Computed values

Experiment gives TaSe2 (P63/mmc) a work function of 5.5 eV (film, 4 layers, in-situ ultraviolet photoemission). With optB88-vdW, we obtain for a 2D slab of TaSe₂ [#194] (2-layer stack) a work function of 5.60 eV.
With r²SCAN, we obtain for Ga₂SbBi [#160] a volume of 30.4 Å³/atom.
When InAs (phase not stated) is measured, the band gap is 0.36 eV (300 K, thermal band gap). With HSE06, we obtain for InAs [#156] a computed widest gap near the Fermi level of 0.595 eV and a computed gap between filled and empty levels of 0.595 eV.
Calculations on the Ta_Ti defect in TiSe₂O₆ [#14] (on 1 of 4 sublattice sites) with PBEsol (remark: doubtful: it includes the strain energy of another functional's geometry) yield a substitution energy of 1.03 eV.
Calculations on the (010) surface of TiSi₂ [#71] (8.5-Å-thick slab) with r²SCAN yield a surface energy of 1.86 J/m2.
With r²SCAN+rVV10, we obtain for the S_Fe⁰ defect in orthorhombic FeS₂ (cell size N_atoms = 24) (remark: doubtful: the moment doesn't fit the electron count, so bands are partly filled on this k-mesh) a net spin moment of the cell of 1.748 μB and a largest spin moment on one atom of 0.314 μB.
Experiment gives the (111) surface of Pd (Fm-3m) a work function of 5.44 eV ((111) face). Calculations on the (111) surface of Pd (11.4-Å-thick slab) with PBEsol yield a work function of 5.35 eV.
Measurements on GaAlO3 (alloy, R-3c) find a band gap of 6.45 eV (film, XPS energy-loss onset). With r²SCAN, we obtain for the (010) surface of GaAlO3 [Cc] (5.6 Å film) a computed smallest direct gap of 3.770 eV.
With PBE+D3(BJ), we obtain for a 2D slab of TiSnSe₄ [#10] (2-layer stack) a density of states within about 0.2 eV of the Fermi level of 0.227 states/eV per atom.
Calculations on the (110) surface of half-Heusler YPtSb (11.5-Å-thick slab) with r²SCAN yield a work function of 3.60 eV.
With HSE06@PBE, we obtain for the (010) surface of In₂GaAlP₄ [#8] (6.0-Å-thick slab) an electron affinity of 4.20 eV.
With MACE-MPA-0 (machine-learned potential), we obtain for Ni₃In₂Bi₂ [#12] (remark: without LO-TO splitting) a top optical phonon of 178 cm-1.
Calculations on the V_Co⁰ defect (4-fold site) in cubic Co₃O₄ (cell size N_atoms = 28) with vdW-DF (remark: not the ground state) yield a net spin moment of the cell of 11 μB and a largest spin moment on one atom of 2.466 μB.
With SevenNet-l3i5 (machine-learned potential), we obtain for Ta₂MoCo₉ [#160] an energy of formation of -0.21 eV/atom.
With RPBE, we obtain for the (0001) surface of C40 VSi2 [P6222] (6.3 Å film) (remark: doubtful: it includes the strain energy of another functional's geometry) a surface energy of 1.98 J/m2.
Calculations on Mg₂ZnSSe₂ [#119] with r²SCAN+D3(BJ) yield a computed widest gap near the Fermi level of 2.753 eV and a computed gap between filled and empty levels of 2.753 eV.